Calculated properties

## SiO2 [I4/m]
HSE06 results
remark: without LO-TO splitting
highest Γ-point phonon frequency: 995 cm⁻¹
observed: SiO2 (rutile (stishovite), P42/mnm): highest zone-centre phonon = 967 cm⁻¹ (Raman scattering)

## IrNaSe2 [R-3m]
HSE06 results
remark: without LO-TO splitting
highest Γ-point phonon frequency: 229 cm⁻¹

## Au2K [Imma]
HISS results
remark: without LO-TO splitting
highest Γ-point phonon frequency: 139 cm⁻¹

## CuPtY2 [Fm-3m]
PBEsol results
remark: without LO-TO splitting
highest Γ-point phonon frequency: 176 cm⁻¹

## Mo4WNb [Cmmm]
HSE06 results
remark: without LO-TO splitting
highest Γ-point phonon frequency: 290 cm⁻¹

## ZnMg3Si2O8 [Cm], ε_[001] = +1%, uniaxial
rigid-ion Morse (force field) results
remark: without LO-TO splitting
highest Γ-point phonon frequency: 876 cm⁻¹

## Zr3N4 [R-3m], (0001)-plane biaxial strain: +0.8%
r²SCAN results
remark: without LO-TO splitting
highest Γ-point phonon frequency: 675 cm⁻¹

## SnZnTe2 [R3m], at 1 GPa
rVV10 results
remark: without LO-TO splitting
highest Γ-point phonon frequency: 189 cm⁻¹

## ordered Ga0.2Al0.8N [I-4], at 10 GPa
PBEsol results
remark: without LO-TO splitting
highest Γ-point phonon frequency: 767 cm⁻¹

## RbAgNa2SeS [Imm2]
HSE06 results
remark: without LO-TO splitting
highest Γ-point phonon frequency: 257 cm⁻¹

## Rb2TiCl4Br2 [I4/mmm], +0.8% biaxial strain in the (001) plane
HSE06 results
remark: without LO-TO splitting
highest Γ-point phonon frequency: 336 cm⁻¹

## Ga5ZnHf2 [Cmmm]
r²SCAN results
remark: without LO-TO splitting
highest Γ-point phonon frequency: 227 cm⁻¹

## SrBaRbO6Br [R3m], in the RbBaSrO6I lattice
PBEsol results
remark: without LO-TO splitting
highest Γ-point phonon frequency: 598 cm⁻¹

## GeS2 [I-42d], +2.4% strain along [110], no Poisson relaxation
r²SCAN results
remark: without LO-TO splitting
highest Γ-point phonon frequency: 401 cm⁻¹

## ScTlF6 [R-3]
HISS results
remark: without LO-TO splitting
highest Γ-point phonon frequency: 637 cm⁻¹

## CdCu2SiSTe2Se [Cm], applied [100]–[010] shear of +1.2%
HSE06 results
remark: without LO-TO splitting
highest Γ-point phonon frequency: 455 cm⁻¹

## InAsO4 [Cmcm]
r²SCAN results
remark: without LO-TO splitting
highest Γ-point phonon frequency: 912 cm⁻¹

## HgNa2Te2 [I4/mmm]
r²SCAN results
remark: without LO-TO splitting
highest Γ-point phonon frequency: 206 cm⁻¹

## Ga3InSe4Te2 [Cm]
r²SCAN results
remark: without LO-TO splitting
highest Γ-point phonon frequency: 280 cm⁻¹

## ZnLiCsF6 [P312]
PET-MAD-S 1.6 (machine-learned potential) results
remark: without LO-TO splitting
highest Γ-point phonon frequency: 484 cm⁻¹

## Ga2HfMg [P4/mmm]
LDA results
remark: without LO-TO splitting
highest Γ-point phonon frequency: 304 cm⁻¹

## Ti2VSi2 [P4/mbm], +1% uniaxial strain along [110], other dimensions held
HSE06 results
remark: without LO-TO splitting
highest Γ-point phonon frequency: 500 cm⁻¹

## α-Ga4GeO8
PBEsol results
remark: without LO-TO splitting
highest Γ-point phonon frequency: 788 cm⁻¹

## Cs2SrSnTe4 [I-42m]
r²SCAN results
remark: without LO-TO splitting
highest Γ-point phonon frequency: 179 cm⁻¹